PET-OMat-S+D3(BJ) (machine-learned potential) predicts that monoclinic Cd3Zn3S2Te4 (Pm) has a bulk modulus of 48 GPa.

MS2 gives rhombohedral Pb6CdSTe6 (R3m) (+1% biaxial strain in the (0001) plane) a computed smallest direct gap of 0.681 eV.

PET-MAD-S 1.6 (machine-learned potential) predicts that Cd3SbBr3 (Pm-3m) (-3.6% biaxial strain in the (111) plane, other dimensions held) has an energy relative to the unstrained cell of 24.33 meV/atom and a mean in-plane stress, positive in tension of -4.181 GPa.

GFN1-xTB (tight binding) predicts that trigonal Pb5MgSe3Te3 (P3m1) (-1.5% biaxial strain in the (11-20) plane) has a volume of 26.7 Å³ per atom.

GAM predicts that alpha-CO (P213) (-3.6% uniaxial strain along [001]) has an onset of strong absorption (10 per μm) of 6.022 eV, a reflectance at 589 nm of 2.973 %, a refractive index at 589 nm of 1.417, an extinction coefficient at 589 nm of 0.000, a refractive index at 193 nm of 1.615 and an extinction coefficient at 193 nm of 0.450. Experimentally, CO (P213) has a refractive index of 1.3 (film, at 632.8 nm, 20 K, laser interferometry).

GFN1-xTB (tight binding) predicts that rhombohedral Ga2Al2As3Sb (R3m) has an elastic constant C44 of 20.31 GPa, a Poisson's ratio (Hill average) of 0.328, a Vickers hardness (empirical estimate) of 3.561 GPa, a longitudinal speed of sound in a polycrystal of 4.436 km/s, a transverse speed of sound in a polycrystal of 2.242 km/s and an elastic Debye temperature of 259.8 K.

GGA-PBEsol gives orthorhombic WAs (Cmcm) a volume of 15.6 Å³ per atom.

rev-vdW-DF2 predicts that monoclinic Mn2CrS6 (C2/m) has a density of states within about 0.2 eV of the Fermi level of 0.491 states/eV per atom, a spin polarisation near the Fermi level of 32.07 % and a largest spin moment on one atom of 2.798 μB.